First-principles data

MACE-MPA-0 (machine-learned potential) gives hexagonal Ti3W2Si3 (P6_3/mcm, #193) a cell volume per atom of 15.3 Å^3/atom.
DFT (PBE) predicts that orthorhombic GeSi2O6 (C222, #21) has a theoretical Eg of 4.45 eV.
DFT (PBEsol) gives triclinic Hf3ZrO8 (P1, #1) (ordered P1 structure with 41% unlike-atom pairs) a density of 9.181 g/cm³, an average nearest-neighbor distance ⟨dNN⟩ of 2.070 Å, an a-axis lattice constant of 6.680 Å, a unit-cell parameter b of 7.257 Å and a c lattice constant of 7.257 Å.
DFT (PBEsol) gives V3Ti2Ge3 (P63/mcm) (on the lattice of Hf3Ti2Ge3) an average nearest-neighbor distance ⟨dNN⟩ of 2.623 Å and a mean distance d_avg of the 15 nearest atoms from the V site of 3.124 Å.
As measured, KFeS2 (C2/c) has a band gap of 0.35 eV. DFT (PBEsol) predicts that monoclinic KFeS2 (C2/c, #15) has a theoretical Eg of 0.34 eV.
Measurements on Fe4N (Pm-3m) find a saturation moment per atom of 1.77 μB. WC predicts that roaldite (Fe4N) has a net spin moment of 1.78 Bohr magnetons per atom.
PET-OMat-S (machine-learned potential) gives Co6FeNi7 (P4/mmm) a cell volume per atom of 11.1 Å^3/atom.
PBE+D3 gives monoclinic AlCl3 (C2/m, #12) ((001) in-plane biaxial strain of +1.2%) (remark: doubtful) an average electron effective mass of 0.56 m_0.
MACE-MPA-0 (machine-learned potential) gives hexagonal Ga3V3N8 (P-6, #174) (under uniaxial strain of -1.6% in the [11-20] direction) an energy difference ΔE with respect to the unstrained lattice of 0.553 meV/atom and an axial stress under uniaxial loading (tensile positive) of -0.841 GPa.
HSE06@PBE predicts that Ge3N4 (I-43d) (-0.75% biaxial strain in the (110) plane) has a theoretical Eg of 3.08 eV.
DFT (PBE) predicts that hexagonal ScV2N2Br (P-6m2, #187) has a density of states within about 0.2 eV of the Fermi energy of 0.761 states/eV per atom.
DFT (PBE) gives monoclinic Sc2InAlN4 (P2/m, #10) a ΘD (elastic) of 694.6 K.
DFT (PBEsol) gives trigonal Cd5ZnO6 (P-3m1, #164) ((0001) in-plane biaxial strain of +1.5%) a cell volume per atom of 12.6 Å^3/atom.
DFT (PBE) predicts that orthorhombic KYPt2As2 (Pmm2, #25) (same cell size and shape as KYPt2Sb2) has an average nearest-neighbor distance ⟨dNN⟩ of 2.723 Å and an average distance from the As site to the atoms in its nearest-neighbour shell of 2.558 Å.
DFT-LDA gives tetragonal Pb2FeTaO6 (P4/mmm, #123) (remark: not the ground state; doubtful: it includes the strain energy of another functional's geometry) a formation energy per atom of -2.06 eV atom⁻¹.
DFT (PBE) gives hexagonal CuHg3 (P6_3/mmc, #194) a density of states within about 0.2 eV of the Fermi energy of 0.303 states/eV per atom.
DFT (r2SCAN) predicts that tetragonal V2SiC (P4/mmm, #123) has a theoretical Eg of 0.00 eV.
DFT (r2SCAN) gives CaCuO2 (P4/mmm) a N(EF) of 0.171 states/eV per atom and a Fermi velocity averaged over the Fermi surface of 6.858 10⁵ m/s.
DFT (PBE) gives rhombohedral ScBiFe2O6 (R3, #146) (remark: not the ground state) a net spin moment of 1.00 Bohr magnetons per atom.
When unstrained Cr2As (P4/nmm) is measured, the volume is 13.64 Å³/atom (diffraction). PET-OMat-S (machine-learned potential) gives tetragonal Cr2As (P4/nmm, #129) ((001) in-plane biaxial strain of +1%) a cell volume per atom of 13.6 Å^3/atom.
DFT (PBEsol) predicts that monoclinic In6As5Sb (Cm, #8) has a formation energy per atom of -0.16 eV atom⁻¹.
DFT (PBEsol) predicts that Na2HgF4 (I4/mmm) (at 2 GPa) has an average electron effective mass of 0.64 m_0.
SevenNet-l3i5 (machine-learned potential) predicts that rhombohedral GaAlO3 (R3c, #161) (under uniaxial strain of -1.5% in the [0001] direction) has a cell volume per atom of 9.3 Å^3/atom.
MACE-MPA-0 (machine-learned potential) predicts that orthorhombic KBiNb2O6 (Pmm2, #25) has an isotropic shear modulus μ (Hill approximation) of 53.74 GPa, a polycrystalline Young's modulus (Hill) of 139.4 GPa, a ν (Hill average) of 0.297, a speed of sound (longitudinal, polycrystalline) of 5.422 km/s, a shear sound speed (polycrystalline) of 2.914 km/s and a ΘD (elastic) of 402.9 K.
PET-MAD-S 1.6 (machine-learned potential) gives hcp Cd (under uniaxial strain of +2.25% in the [11-20] direction) (remark: without LO-TO splitting) a highest phonon wavenumber at q = 0 (without LO–TO splitting) of 93 1/cm.
DFT (PBEsol) predicts that LiSbSe2 (R-3m) has a ΘD (elastic) of 261.2 K.
PET-MAD-S 1.6 (machine-learned potential) predicts that Hf3Ti4N7 (R-3m) (remark: without LO-TO splitting) has a highest phonon wavenumber at q = 0 (without LO–TO splitting) of 560 1/cm.
HSE06@PBE gives rhombohedral Mg3SiO5 (R3m, #160) a theoretical Eg of 4.12 eV.
hybrid DFT (HSE06) gives a sheet of GeSe2 an ionisation energy of 5.64 eV.
DFT (PBEsol) gives monoclinic Ce3SnO8 (C2/m, #12) a ΘD (elastic) of 416.7 K.
DFT (PBEsol) predicts that MoFeNi (P3m1) has a formation energy per atom of 0.22 eV atom⁻¹.
optB88-vdW gives RuCuAl2 (Cmmm) (-0.5% biaxial strain in the (100) plane) a density of states within about 0.4 eV of the Fermi energy of 0.300 states/eV per atom.